- Heusler ErPd2In: DFT (r2SCAN) volume 18.8 Å³ per atom [experiment: volume = 18.63 Å³/atom (diffraction)]
- triclinic Pb5Zr4TiO15 in P1: DFT (r2SCAN) volume 14.1 Å³ per atom
- monoclinic In2GaBi in P2_1/m: r²SCAN+rVV10 volume 25.8 Å³ per atom
- monoclinic MgV2Cl6 in C2/m: r²SCAN+U+rVV10 volume 21.7 Å³ per atom
- rhombohedral ZnAlPS in R3m: DFT (r2SCAN) volume 20.0 Å³ per atom
- Cs3Cd2GeBr9 in P-3m1: r²SCAN+rVV10 volume 33.2 Å³ per atom
- tetragonal V2MnCo in P4/mmm: DFT (r2SCAN) volume 11.9 Å³ per atom
- Ba2Sr3CaTe6 in C2/m: r²SCAN+rVV10 volume 38.3 Å³ per atom